First-principles data

1. IrSi$_{8}$Ti$_{7}$ (Pm), -0.5% biaxial strain in the (001) plane: DFT (PBEsol) a-axis lattice constant 4.916 angstrom, unit-cell parameter b 3.671 angstrom, unit-cell parameter c 12.66 angstrom, density 5.469 g/cm³, mean NN distance 2.460 angstrom, min. Ti–1NN distance 2.497 angstrom
2. anduoite (ruthenium diarsenide): GW (G0W0 from PBE) (remark: doubtful: the k-points may have missed a band edge, or a crossing of bands) calculated electronic band gap 0.81 eV [experiment: band gap 0.69 eV (powder, temperature-dependent resistivity)]
3. Sc3In2N5 (I4/mmm): DFT-LDA (remark: doubtful: the gap is so narrow that the bands may be inverted) hole effective mass (harmonic mean over directions) 0.487 m_0
4. O$_{6}$PbRu$_{2}$Sr (I$\bar{4}$2m), +2% biaxial strain in the (110) plane, other dimensions held: DFT (PBEsol) calculated electronic band gap 0.00 eV
5. Na3LiNb4O12 (C2): PET-MAD-S 1.6 (machine-learned potential) atomic volume 13.4 Å3/atom
6. PtPd2Ni3Si3 (Amm2): DFT (PBE) longest center-to-vertex distance in the Si coordination polyhedron 2.596 angstrom
7. Ge$_{2}$HfO$_{8}$Ti (Pmm2): DFT (PBEsol) calculated minimum direct band gap 2.050 eV
8. bcc gold: DFT (r2SCAN) density of states within about 0.2 eV of the Fermi energy 0.272 states/eV per atom, Fermi velocity averaged over the Fermi surface 14.64 10⁵ m/s
9. LaO$_{6}$PbSn$_{2}$ (R32): SevenNet-l3i5 (machine-learned potential) (remark: without LO-TO splitting) top zone-centre optical mode 428 cm-1
10. NbO$_{4}$Zr (P2$_{1}$/m): DFT (PBE) (remark: doubtful) density of states within about 0.4 eV of the Fermi energy 0.546 states/eV per atom
11. rutile cobalt fluoride, -3.6% biaxial strain in the (001) plane, other dimensions held: PBEsol+U max. atomic spin moment m$_{s}$ 2.724 μB, energy relative to the unstrained structure 24.16 meV per atom, average in-plane normal stress (+ tensile, − compressive) -10.08 GPa [experiment: unstrained CoF2 (rutile, P42/mnm): ordered moment 2.57 μB (powder, for Co, neutron diffraction)]
12. zinc blende cadmium(II) oxide: DFT (r2SCAN) atomic volume 16.5 Å3/atom [experiment: CdO (Fm-3m): volume 12.94 Å³/atom (diffraction)]
13. Mg$_{2}$O$_{3}$Zn (P$\bar{3}$m1), -1.2% uniaxial strain along [0001]: DFT (PBE) energy relative to the unstrained structure 1.326 meV per atom, uniaxial stress σ (positive in tension) -3.370 GPa
14. beta-silicon nitride (P6$_{3}$/m), started as P63: PET-OMat-S+D3(BJ) (machine-learned potential) E$_{form}$ -1.28 eV atom⁻¹ [experiment: formation enthalpy -828 kJ/mol (powder, 298.15 K, fluorine combustion calorimetry)]
15. ordered Ge$_{0.25}$Si$_{0.75}$C (R3m), at 15 GPa: DFT (PBE) density of states within about 0.2 eV of the Fermi energy 0.101 states/eV per atom
16. CeOSe (F-43m): DFT (PBE) (remark: without LO-TO splitting) top zone-centre optical mode 217 cm-1
17. ordered W$_{0.25}$Mo$_{0.75}$ (Pmma), +3.6% uniaxial strain along [001]: DFT (PBEsol) density of states within about 0.2 eV of the Fermi energy 0.593 states/eV per atom, energy relative to the unstrained structure 19.55 meV per atom, uniaxial stress σ (positive in tension) 11.87 GPa
18. In2Ga2PAs3 (Pm), -1.2% biaxial strain in the (001) plane: DFT (PBEsol) atomic volume 24.2 Å3/atom
19. NSbSiSn (P3m1), at 6 GPa: rev-vdW-DF2 volume strain ε$_{V}$ -14.01 %
20. Ba$_{3}$O$_{9}$Ti$_{2}$Zr (Pmm2), +3.6% biaxial strain in the (001) plane: SevenNet-0 (machine-learned potential) atomic volume 14.8 Å3/atom
21. AlPtW$_{6}$ (Pm$\bar{3}$): DFT (PBE) a-axis lattice constant 5.021 angstrom, density 17.38 g/cm³, mean NN distance 2.559 angstrom, min. W–1NN distance 2.477 angstrom, longest center-to-vertex distance in the W coordination polyhedron 3.075 angstrom
22. Li$_{2}$Se$_{7}$SrTa$_{2}$ (I4/mmm): DFT (PBE) density 5.907 g/cm³, mean NN distance 2.626 angstrom, a-axis lattice constant 5.157 angstrom, unit-cell parameter c 21.49 angstrom, mean radius of the first coordination shell around the selenium site 2.581 angstrom
23. BrGe$_{2}$P, isolated sheet: DFT (PBEsol) (remark: doubtful) hole effective mass (harmonic mean over directions) 0.430 m_0
24. ordered Ta$_{0.5}$Nb$_{0.5}$N (Pmma), -0.5% uniaxial strain along [010]: PET-OMat-S (machine-learned potential) atomic volume 10.8 Å3/atom